When zinc-blende BeS (+1.5% biaxial strain parallel to (001)) is calculated with MS-PBEl, the mean atomic volume is 14.9 A^3/atom.
When RbLiZnF6 (P312) (+1.5% strain applied along the [0001] axis) is calculated with LDA, the mean atomic volume is 13.8 A^3/atom.
When MgSnF6 (R-3) is calculated with r²SCAN-L, the mean atomic volume is 13.0 A^3/atom.
We ran r²SCAN+SOC on BaSr3Zn2 (P4mm) and found that its mean atomic volume is 38.9 A^3/atom.
When CH4 (I-43m) (at 0.5 GPa) is calculated with PBEsol+D3(BJ), the mean atomic volume is 8.1 A^3/atom.
We ran PBEsol on BeZnTeSe (Cc) and found that its mean atomic volume is 22.0 A^3/atom.
We ran PET-OMat-S (machine-learned potential) on CSi2 (C2/m) and found that its mean atomic volume is 13.4 A^3/atom.
When Al4N3P (P3m1) is calculated with rev-vdW-DF2, the mean atomic volume is 12.6 A^3/atom.
When ZrCdGa2 (P4/mmm) (P = 1.5 GPa) is calculated with PET-MAD-S 1.6 (machine-learned potential), the mean atomic volume is 18.0 A^3/atom.
We ran r2SCAN on Sr2Ca4GeO8 (I4/mmm) and found that its mean atomic volume is 14.9 A^3/atom.
When NaAgCdGeSe4 (I-4) is calculated with PBEsol, the mean atomic volume is 26.8 A^3/atom.
We ran TM on NiCuTe (F-43m) (at 20 GPa) and found that its mean atomic volume is 14.2 A^3/atom.
We ran PET-OMat-S (machine-learned potential) on MoRuRhSi (I4/mmm) and found that its mean atomic volume is 13.7 A^3/atom.
When NaGeP (R3m) is calculated with optB88-vdW, the mean atomic volume is 22.0 A^3/atom.
We ran HISS on ZrSe2 (P21/m) and found that its mean atomic volume is 23.3 A^3/atom.
We ran PBEsol on L12 Pt3Ga (Pm-3m) and found that its mean atomic volume is 14.7 A^3/atom. Experiment gives Pt3Ga (P4/mbm) a volume of 14.76 Å³/atom (diffraction).
We ran LAK on CsMgBiBr6 (P312) and found that its mean atomic volume is 40.5 A^3/atom.
We ran AM05 on HgZn3TeSe3 (Pm) and found that its mean atomic volume is 25.5 A^3/atom.
We ran HSE06 on MoSi2-type Cr2Al (-1% strain applied along the [100] axis) and found that its mean atomic volume is 12.1 A^3/atom.
When PtAu2In (I-4m2) is calculated with LDA, the mean atomic volume is 16.8 A^3/atom.
We ran PET-OMat-S (machine-learned potential) on B20 RuGe (+2.25% biaxial strain parallel to (111)) and found that its mean atomic volume is 15.1 A^3/atom.
When TiGe2O6 (P-31m) is calculated with SevenNet-0 (machine-learned potential), the mean atomic volume is 9.9 A^3/atom.
When Mo6RhNi (Pm-3) is calculated with HSE06, the mean atomic volume is 14.6 A^3/atom.
When MgBiS2I (C2/m) is calculated with HSE06, the mean atomic volume is 25.9 A^3/atom.